Calculated properties

optPBE-vdW gives Ga₂NSb (Pmc2₁) ([100] axis strained uniaxially by +1.2%) an electronic DOS in a window of about ±0.2 eV centered on the Fermi energy of 0.221 states/eV per atom, an E(ε) − E(0) of 0.636 meV/atom and a longitudinal stress in uniaxial tension (+) or compression (−) of 0.879 GPa.
GLLB-SC predicts that SrGeN₂ (I4̄2d) has a hole effective mass mh* harmonically averaged over directions of 1.082 m₀.
DFT (LDA) gives gray As (R-3m) (-3% uniaxial strain along [11-20]) (remark: without LO-TO splitting) a highest phonon wavenumber at q = 0 (without LO–TO splitting) of 235 cm-1. Experiment gives unstrained As (A7, R-3m) a highest zone-centre phonon of 257 cm⁻¹ (A1g mode, approximate, Raman spectroscopy).
r2SCAN+rVV10 predicts that W₂Cu (P3̄m1) has a formation energy of 0.34 eV atom⁻¹.
DFT-PBEsol gives Cs₂B₂ZrO₆ (R3̄m) (remark: doubtful: it relaxed to a cell whose proportions differ from the given one's by over 8%) a frequency of the lowest Γ-point optical mode (negative values denote imaginary frequencies) of 69.78 cm-1, a mean high-frequency relative permittivity of 3.407, a long-wavelength index of refraction (isotropic average) of 1.846 and a refractive index difference ne − no of -0.188.
DFT-r2SCAN gives Ga₂AlNP₂ (Imm2) (-1% biaxial strain parallel to (001)) an E(ε) − E(0) of 1.917 meV/atom and an average of the two in-plane principal stresses (tension taken as positive) of -1.843 GPa.
DFT-r2SCAN gives In2O3 (C2/m) (+3% uniaxial strain along [100]) (remark: without LO-TO splitting) a highest phonon wavenumber at q = 0 (without LO–TO splitting) of 633 cm-1. Measurements on unstrained In2O3 (cubic bixbyite, Ia-3) find a highest zone-centre phonon of 628 cm⁻¹ (powder, 300 K, Raman scattering).
DFT-r2SCAN predicts that B₃P₂Sb (P3m1) (-1.5% biaxial strain parallel to (0001)) has an E(ε) − E(0) of 7.448 meV/atom and an average of the two in-plane principal stresses (tension taken as positive) of -5.829 GPa.
DFT-HSE06 gives WZnAl2 (I-4m2) (remark: without LO-TO splitting) a highest phonon wavenumber at q = 0 (without LO–TO splitting) of 359 cm-1.
DFT-HSE06 gives Sr₄GeS₅ (I4) (under 2 GPa) a unit-cell edge length a of 9.283 Å, a c of 5.922 Å, a density ρ of 3.797 g/cm³, an average nearest-neighbour interatomic distance of 2.793 Å, a min. S–1NN distance of 2.363 Å and a maximum first-shell bond length around sulfur of 3.013 Å.
rVV10 gives HfSn2S5Se (P3m1) (remark: without LO-TO splitting) a highest phonon wavenumber at q = 0 (without LO–TO splitting) of 328 cm-1.
AK13 gives Ga₃AlP₂As₂ (Pmm2) (under 1.5 GPa) a mean high-frequency relative permittivity of 8.440 and a long-wavelength index of refraction (isotropic average) of 2.905.
DFT (LDA) predicts that Mg₂AgInSe₄ (I4̄2m) has a formation energy of -0.79 eV atom⁻¹.
DFT-PBEsol gives Cd4ZnSeTe4 (R3m) a calculated direct band gap of 0.390 eV.
DFT-HSE06 gives SrZnOTe (P6₃mc) ((101̄0) in-plane biaxial strain of +1.5%, no out-of-plane cell relaxation) a calculated energy band gap of 2.72 eV.
DFT-PBEsol predicts that ZrTaZn₄ (F4̄3m) has a formation energy of -0.19 eV atom⁻¹.
DFT-r2SCAN gives chalcopyrite ZGP (+3.6% biaxial strain parallel to (001)) a unit-cell edge length a of 5.640 Å, a c of 10.38 Å, a density ρ of 4.023 g/cm³, an average nearest-neighbour interatomic distance of 2.367 Å, a min. Zn–1NN distance of 2.404 Å and a maximum first-shell bond length around zinc of 2.404 Å. Measurements on unstrained ZnGeP2 (chalcopyrite, I-42d) find a = 5.465, c = 10.771 Å (298 K) and a density of 4.17 g/cm³.
DFT-PBEsol gives WGeSi (I4mm) a c-axis Drude plasma frequency of 3.122 eV, an orientationally averaged ρλ figure of merit of 43.29 10⁻¹⁶ Ω m², a ρλ figure of merit for basal-plane transport of 49.14 10⁻¹⁶ Ω m², a ρ × λ parallel to the c axis of 34.96 10⁻¹⁶ Ω m², a Poisson's ratio from the Hill-averaged bulk and shear moduli of 0.186 and a longitudinal wave velocity of the polycrystalline aggregate of 6.237 km/s.
DFT-PBEsol predicts that SnSi₇ (Pmm2) has a frequency of the lowest Γ-point optical mode (negative values denote imaginary frequencies) of 73.79 cm-1, an average lattice thermal conductivity at 300 K of 34.66 W m⁻¹ K⁻¹ and a mean phonon thermal conductivity κph at 300 K, excluding phonon-isotope scattering of 37.10 W m⁻¹ K⁻¹.
MACE-MPA-0 (machine-learned potential) predicts that Ba₂P (I4₁/amd) has a frequency of the lowest Γ-point optical mode (negative values denote imaginary frequencies) of 39.78 cm-1.
DFT-HSE06 gives RbNCO (R3m) a formation energy of -1.02 eV atom⁻¹.
DFT-PBEsol predicts that NiAl₂ (Immm) has a mean atomic volume of 13.1 Å³/atom.
DFT-HSE06 gives AlBN₂ (Pmc2₁) (under 6 GPa) a calculated energy band gap of 5.57 eV.
DFT-r2SCAN gives ZnCdSSe (Cm) (+0.5% biaxial strain parallel to (001)) a mean atomic volume of 24.1 Å³/atom.